Formula  Space group  Case  Functional  Remark  Highest optical phonon frequency at Γ [cm-1]  expt.
Hf2Zr2C3N  R3m  -  MACE-MPA-0 (machine-learned potential)  without LO-TO splitting  646  -
wurtzite indium(III) arsenide  P63mc  -  PBEsol  without LO-TO splitting  210  InAs (P63mc): highest zone-centre phonon 217.2 cm⁻¹ (nanostructure, 78 K, Raman scattering)
Sr2SiCO6  R32  +2% equibiaxial strain in (0001)  PBE  without LO-TO splitting  1336  -
vacancy-ordered double perovskite Cs2PdI6  -  -  MACE-MPA-0 (machine-learned potential)  without LO-TO splitting  183  -
lead(II) selenide (PbSe)  -  2D form, strained +2% along both in-plane axes  LDA  without LO-TO splitting  183  -
TaNbO4  P-421m  -  MACE-MPA-0 (machine-learned potential)  without LO-TO splitting  665  -
MoAg  P4/nmm  -  MACE-MPA-0 (machine-learned potential)  without LO-TO splitting  140  -
LiIn3O2  R-3m  -  SevenNet-l3i5 (machine-learned potential)  doubtful: it relaxed to a cell whose proportions differ from the given one's by over 8%; without LO-TO splitting  786  -
WNi  P4/mmm  -3.6% biaxial (001) strain at constant perpendicular cell length  PBE  without LO-TO splitting  286  -
PtNi2  I4/mmm  -  MACE-MPA-0 (machine-learned potential)  without LO-TO splitting  240  -
palladium monogermanide (PdGe)  P63/mmc  -  LDA  without LO-TO splitting  249  -
cubic perovskite rubidium zinc fluoride  Pm-3m  -  PBE  without LO-TO splitting  331  -
RhAl3  Pm-3m  -  PBE  without LO-TO splitting  348  -
ScSnSe2I  I-4m2  +2% uniaxial deformation along [001]  PBE  without LO-TO splitting  241  -
MoRu  P-6m2  -  PBEsol  without LO-TO splitting  162  -
NbW2Re  P4mm  -  PBEsol  without LO-TO splitting  245  -
CrVS4  Cmmm  -  PET-OMat-S (machine-learned potential)  without LO-TO splitting  368  -
cubic perovskite LAO  -  applied [001]–[110] shear of +1.12%  PBE  without LO-TO splitting  643  -
TiNiSi2  P4/mmm  +1.5% equibiaxial strain in (001)  LDA  without LO-TO splitting  420  -
YRh2Si2  I4/mmm  -  PBEsol  without LO-TO splitting  458  -
Ge9Si  I-4m2  -  PBEsol  without LO-TO splitting  378  -
Ga4N3F3  C2  -  PET-MAD-S 1.6 (machine-learned potential)  without LO-TO splitting  779  -
Y2Co2O3S3  P-4m2  -  CHGNet 0.3.0 (machine-learned potential)  without LO-TO splitting  512  -
3R-molybdenum disulphide  R3m  +0.75% equibiaxial strain in (0001)  GFN1-xTB (tight binding)  doubtful: it relaxed to a cell whose proportions differ from the given one's by over 8%; without LO-TO splitting  398  unstrained MoS2 (P63/mmc): highest zone-centre phonon 470 cm⁻¹ (300 K, infrared reflectivity)